WC run on HfZrCN [Pmma] finished: average DOS within approximately ±0.2 eV of the Fermi level = 0.410 states/eV per atom
HSE12s run on Au₂CdSc [Fm3̄m], lattice parameters set to CeAu₂Cd values finished: average DOS within approximately ±0.2 eV of the Fermi level = 0.494 states/eV per atom, average band velocity magnitude at EF = 7.992 10⁵ m/s
r²SCAN run on Al₂Ga₃N₄P [R3m], biaxial ε∥ = +1%, (101̄0) plane finished: average DOS within approximately ±0.2 eV of the Fermi level = 0.062 states/eV per atom, E(ε) − E(0) = 2.419 meV per atom, average in-plane stress (tensile positive) = 3.215 GPa
r²SCAN+SOC run on L10 IrNb finished: average DOS within approximately ±0.2 eV of the Fermi level = 0.784 states/eV per atom, average band velocity magnitude at EF = 6.144 10⁵ m/s
HSE run on Cd2SiS4 [I-42m], +3% uniaxial strain along [100], other dimensions held finished: calculated band gap Eg = 3.0 eV
GGA-PBEsol run on LaPd4Cu [Cmmm] finished: wavenumber of the lowest-lying optical phonon at the Brillouin zone centre (negative if imaginary) = 39.79 1/cm
HSE run on As₂Ga₄NP [I4̄2m] finished: ΔEf = -0.3 eV per atom
HSE run on SrCaAuZn [Amm2] finished: calculated band gap Eg = 0.0 eV
r²SCAN run on Ag2ZnGeS3Se [Cm] finished: V/N = 22 Å³/atom
HSEsol run on Si2SnGe [Cc] finished: calculated lowest direct band-gap energy E_dir = 0.981 eV
GGA-PBEsol run on MgCd5S6 [P3m1] finished: wavenumber of the lowest-lying optical phonon at the Brillouin zone centre (negative if imaginary) = 26.46 1/cm, average κL at 300 K = 9.527 W/(m K), phonon thermal conductivity perpendicular to the c-axis at 300 K = 10.78 W/(m K), average κL at 300 K (isotopically pure) = 9.915 W/(m K)
MACE-MPA-0 (machine-learned potential) run on Cd₃MnSe₄ [P4̄2m], lattice parameters set to MnHg₃Se₄ values finished: maximum phonon frequency at Γ (simulation cell) = 209.9 1/cm
PET-OMAD-S (machine-learned potential) run on PdTi₅ [Cmmm] finished: wavenumber of the lowest-lying optical phonon at the Brillouin zone centre (negative if imaginary) = 59.78 1/cm
GGA-PBEsol run on Cs₂K₂P₂Zn [R3̄m], biaxial ε∥ = -0.75%, (112̄0) plane finished: E(ε) − E(0) = 0.439 meV per atom, average in-plane stress (tensile positive) = -0.256 GPa
SG4 run on CGaNbZr [P3̄m1] finished: ΔEf = -0.7 eV per atom
WC run on CrNbTa [Imma] finished: average DOS within approximately ±0.2 eV of the Fermi level = 0.548 states/eV per atom
MACE-MPA-0 (machine-learned potential) run on CaLaPdZn [F4̄3m] finished: wavenumber of the lowest-lying optical phonon at the Brillouin zone centre (negative if imaginary) = 42.44 1/cm
GGA-PBEsol run on RhSb [P2₁3] finished: calculated band gap Eg = 0.0 eV
r²SCAN+rVV10 run on TiSnTe4 [P3m1], -1.5% biaxial strain in the (0001) plane finished: out-of-plane strain ε⊥ for the (0001) orientation = 2.142 %
rev-vdW-DF2 run on tantalum pentoxide [Cmmm] finished: V/N = 14 Å³/atom [lab value: Ta2O5 (Pmmm): volume = 12.73 Å³/atom (diffraction)]
r²SCAN run on Ag₂GaInS₄ [I4̄] (remark: without LO-TO splitting) finished: top zone-centre optical mode = 342 1/cm
PET-OMat-S (machine-learned potential) run on Fe₂WZr [P4/mmm] finished: V/N = 15 Å³/atom
DD-RSH-CAM run on B1 zinc oxide, +1.5% (110) biaxial strain, out-of-plane dimension fixed finished: calculated lowest direct band-gap energy E_dir = 4.246 eV [lab value: unstrained ZnO (wurtzite, P63mc): band gap = 3.37 eV (bulk)]
HSE run on Cl₂I₄K₂Ti [C2/m] finished: calculated band gap Eg = 1.8 eV